Computed values

compound, symmetry, system, theory, remark, result, lab value
TiVO4, Pnc2, -2% uniaxial strain along [001], r²SCAN, -, c-axis lattice parameter 5.368 Å, -
FeRu, P4/mmm, +0.5% strain applied along the [100] axis, PBEsol, doubtful, c-axis lattice parameter 3.538 Å; crystallographic density Dx 11.10 g/cm^3; ⟨dNN⟩ 2.539 Å; distance from iron to the closest atom in its first coordination shell 2.539 Å; distance from Fe to its farthest first-shell neighbor 2.583 Å; strain averaged over the two transverse directions -0.126 %, -
CoNiSi4, R-3m, -1% strain applied along the [11-20] axis, PBEsol, -, c-axis lattice parameter 37.14 Å; crystallographic density Dx 5.046 g/cm^3; ⟨dNN⟩ 2.278 Å; distance from silicon to the closest atom in its first coordination shell 2.248 Å; distance from Si to its farthest first-shell neighbor 2.676 Å; strain averaged over the two transverse directions 0.305 %, -
MgZnO2, R-3m, +3% strain applied along the [11-20] axis, r²SCAN, -, c-axis lattice parameter 29.17 Å; crystallographic density Dx 5.233 g/cm^3; ⟨dNN⟩ 2.086 Å; distance from oxygen to the closest atom in its first coordination shell 2.080 Å; distance from O to its farthest first-shell neighbor 2.175 Å; strain averaged over the two transverse directions -0.714 %, -
CoCu, P-6m2, "biaxial ε∥ = +0.75%, (10-10) plane", PBEsol, -, c-axis lattice parameter 4.215 Å; crystallographic density Dx 9.188 g/cm^3; ⟨dNN⟩ 2.454 Å; distance from cobalt to the closest atom in its first coordination shell 2.454 Å; distance from Co to its farthest first-shell neighbor 2.546 Å; out-of-plane strain normal to (10-10) -0.609 %, -
HfZrGe2O8, I-4, "biaxial ε∥ = +2.25%, (100) plane", PBEsol, -, c-axis lattice parameter 10.75 Å; crystallographic density Dx 7.071 g/cm^3; ⟨dNN⟩ 1.845 Å; distance from oxygen to the closest atom in its first coordination shell 1.786 Å; distance from O to its farthest first-shell neighbor 1.793 Å; out-of-plane strain normal to (100) -1.735 %, -
CeRu2Si2, I4/mmm, "biaxial ε∥ = -2%, (100) plane", PBEsol, -, c-axis lattice parameter 9.410 Å; crystallographic density Dx 8.160 g/cm^3; ⟨dNN⟩ 2.494 Å; distance from ruthenium to the closest atom in its first coordination shell 2.348 Å; distance from Ru to its farthest first-shell neighbor 2.377 Å; out-of-plane strain normal to (100) 1.889 %, "unstrained CeRu2Si2 (body-centred tetragonal ThCr2Si2 type, I4/mmm): a = 4.197, c = 9.797 Å (diffraction)"
Fe2CoAl, P4/mmm, -, PBEsol, doubtful, c-axis lattice parameter 6.213 Å, -
La2Pd4Ga3Al3, P6/mmm, "biaxial ε∥ = +2%, (10-10) plane", PBEsol, -, c-axis lattice parameter 8.648 Å; crystallographic density Dx 7.444 g/cm^3; ⟨dNN⟩ 2.706 Å; distance from aluminum to the closest atom in its first coordination shell 2.592 Å; distance from Al to its farthest first-shell neighbor 2.770 Å; out-of-plane strain normal to (10-10) -1.652 %, -
Ba2MnFeO6, P4/mmm, -0.8% strain applied along the [100] axis, PBEsol, -, c-axis lattice parameter 7.825 Å; crystallographic density Dx 6.755 g/cm^3; ⟨dNN⟩ 2.104 Å; distance from oxygen to the closest atom in its first coordination shell 1.934 Å; distance from O to its farthest first-shell neighbor 1.964 Å; strain averaged over the two transverse directions 0.249 %, -
Cu2SSe, P3m1, "biaxial ε∥ = -2%, (100) plane", PBEsol, -, c-axis lattice parameter 16.57 Å; crystallographic density Dx 5.690 g/cm^3; ⟨dNN⟩ 2.274 Å; distance from copper to the closest atom in its first coordination shell 2.259 Å; distance from Cu to its farthest first-shell neighbor 2.886 Å; out-of-plane strain normal to (100) 2.704 %, -
NbCrSe2, P-6m2, -2% biaxial strain in the (10-10) plane, PBEsol, not the ground state, c-axis lattice parameter 8.088 Å; crystallographic density Dx 6.361 g/cm^3; ⟨dNN⟩ 2.429 Å; distance from niobium to the closest atom in its first coordination shell 2.544 Å; distance from Nb to its farthest first-shell neighbor 2.560 Å; out-of-plane strain normal to (10-10) 1.167 %, -
LaLuAl2O6, I-42m, "biaxial ε∥ = +2.4%, (100) plane", PBEsol, -, c-axis lattice parameter 7.697 Å; crystallographic density Dx 7.227 g/cm^3; ⟨dNN⟩ 2.005 Å; distance from oxygen to the closest atom in its first coordination shell 1.898 Å; distance from O to its farthest first-shell neighbor 1.928 Å; out-of-plane strain normal to (100) -1.568 %, -
TaWCo6, P-6m2, "biaxial ε∥ = -2%, (10-10) plane", PBE, -, c-axis lattice parameter 4.042 Å; crystallographic density Dx 13.00 g/cm^3; ⟨dNN⟩ 2.454 Å; distance from tantalum to the closest atom in its first coordination shell 2.517 Å; distance from Ta to its farthest first-shell neighbor 2.589 Å; out-of-plane strain normal to (10-10) 1.479 %, -
BST 50/50, P4mm, +1.2% strain applied along the [100] axis, PBE, -, c-axis lattice parameter 8.122 Å; crystallographic density Dx 5.389 g/cm^3; ⟨dNN⟩ 2.081 Å; distance from oxygen to the closest atom in its first coordination shell 1.813 Å; distance from O to its farthest first-shell neighbor 2.010 Å; strain averaged over the two transverse directions -0.460 %, -
Nb4VC5, R-3m, +2% biaxial strain in the (11-20) plane, PBEsol, -, c-axis lattice parameter 38.62 Å; crystallographic density Dx 7.375 g/cm^3; ⟨dNN⟩ 2.192 Å; distance from niobium to the closest atom in its first coordination shell 2.218 Å; distance from Nb to its farthest first-shell neighbor 2.263 Å; out-of-plane strain normal to (11-20) -1.227 %, -
Ba2NbZrO6, P4/mmm, -3% biaxial strain in the (100) plane, PBEsol, -, c-axis lattice parameter 8.037 Å; crystallographic density Dx 6.787 g/cm^3; ⟨dNN⟩ 2.177 Å; distance from zirconium to the closest atom in its first coordination shell 2.005 Å; distance from Zr to its farthest first-shell neighbor 2.106 Å; out-of-plane strain normal to (100) 1.894 %, -
AlAgSTe, Pmm2, -, r²SCAN, doubtful, c-axis lattice parameter 5.877 Å, -
NaTi2CAs, P4mm, -2.4% strain applied along the [100] axis, PBEsol, -, c-axis lattice parameter 5.887 Å; crystallographic density Dx 3.610 g/cm^3; ⟨dNN⟩ 2.244 Å; distance from carbon to the closest atom in its first coordination shell 2.048 Å; distance from C to its farthest first-shell neighbor 2.094 Å; strain averaged over the two transverse directions 0.918 %, -
Cs2Cd3N2Se, P6/mmm, -, PBE, -, c-axis lattice parameter 7.072 Å; crystallographic density Dx 3.929 g/cm^3; ⟨dNN⟩ 2.652 Å, -
calcite-type FeBO3, R-3c, -, PBEsol, not the ground state; doubtful, c-axis lattice parameter 14.37 Å, "a = 4.626, c = 14.493 Å (rhombohedral calcite structure, single crystal)"
Sc3AlN4, R-3m, -1% uniaxial strain along [11-20], PBE, -, c-axis lattice parameter 30.54 Å; crystallographic density Dx 4.223 g/cm^3; ⟨dNN⟩ 2.184 Å; distance from aluminum to the closest atom in its first coordination shell 2.114 Å; distance from Al to its farthest first-shell neighbor 2.152 Å; strain averaged over the two transverse directions 0.220 %, -
NaGa4, I4/mmm, "biaxial ε∥ = -2.4%, (001) plane", PBEsol, doubtful, c-axis lattice parameter 11.37 Å; ⟨dNN⟩ 2.667 Å; distance from Na to its farthest first-shell neighbor 3.505 Å, "unstrained NaGa4 (I4/mmm): a = 4.23, c = 11.272 Å (diffraction)"
AgCu2Au, P3m1, "biaxial ε∥ = +2.4%, (10-10) plane", PBEsol, -, c-axis lattice parameter 8.936 Å; crystallographic density Dx 12.21 g/cm^3; ⟨dNN⟩ 2.610 Å; distance from silver to the closest atom in its first coordination shell 2.717 Å; distance from Ag to its farthest first-shell neighbor 3.016 Å, -
InGaO3, R32, "biaxial ε∥ = -1.5%, (10-10) plane", PBE, -, c-axis lattice parameter 13.91 Å; crystallographic density Dx 6.743 g/cm^3; ⟨dNN⟩ 2.035 Å; distance from oxygen to the closest atom in its first coordination shell 1.976 Å; distance from O to its farthest first-shell neighbor 2.112 Å; out-of-plane strain normal to (10-10) 1.363 %, -
Sr2HfNbO6, I4/m, "biaxial ε∥ = -0.75%, (100) plane", r²SCAN, -, c-axis lattice parameter 8.136 Å; crystallographic density Dx 6.804 g/cm^3; ⟨dNN⟩ 2.147 Å; distance from hafnium to the closest atom in its first coordination shell 2.052 Å; distance from Hf to its farthest first-shell neighbor 2.066 Å; out-of-plane strain normal to (100) 0.635 %, -
Al2NP, R3m, -0.5% strain applied along the [11-20] axis, PBE+D3(BJ), -, c-axis lattice parameter 17.37 Å; crystallographic density Dx 2.772 g/cm^3; ⟨dNN⟩ 2.022 Å; distance from aluminum to the closest atom in its first coordination shell 1.899 Å; distance from Al to its farthest first-shell neighbor 2.057 Å; strain averaged over the two transverse directions 0.153 %, -
HfZrC2, R-3m, +0.8% biaxial strain in the (11-20) plane, PBEsol, -, c-axis lattice parameter 16.20 Å; crystallographic density Dx 9.661 g/cm^3; ⟨dNN⟩ 2.318 Å; distance from zirconium to the closest atom in its first coordination shell 2.336 Å; distance from Zr to its farthest first-shell neighbor 2.350 Å; out-of-plane strain normal to (11-20) -0.408 %, -
layered hexagonal aluminium nitride, -, P63/mmc before relaxation, r²SCAN, doubtful, c-axis lattice parameter 4.160 Å, -
Ce2NiSi3, P-6m2, +1.5% strain applied along the [11-20] axis, PBEsol, -, c-axis lattice parameter 7.854 Å; crystallographic density Dx 6.304 g/cm^3; ⟨dNN⟩ 2.540 Å; distance from cerium to the closest atom in its first coordination shell 2.963 Å; distance from Ce to its farthest first-shell neighbor 3.111 Å; strain averaged over the two transverse directions -0.504 %, -
tetragonal BaO2, I4/mmm, +2% uniaxial strain along [100], PBEsol, -, c-axis lattice parameter 6.732 Å; crystallographic density Dx 5.805 g/cm^3; ⟨dNN⟩ 1.861 Å; distance from oxygen to the closest atom in its first coordination shell 1.478 Å; distance from O to its farthest first-shell neighbor 1.478 Å; strain averaged over the two transverse directions -0.611 %, "unstrained BaO2 (I4/mmm): a = 3.811, c = 6.822 Å (diffraction); unstrained BaO2 (tetragonal, I4/mmm): density 5.43 g/cm³"
MgCdZn4S6, R3m, "biaxial ε∥ = +1%, (11-20) plane", LDA, -, c-axis lattice parameter 57.41 Å; crystallographic density Dx 4.038 g/cm^3; ⟨dNN⟩ 2.329 Å; distance from sulfur to the closest atom in its first coordination shell 2.299 Å; distance from S to its farthest first-shell neighbor 2.497 Å; out-of-plane strain normal to (11-20) -0.912 %, -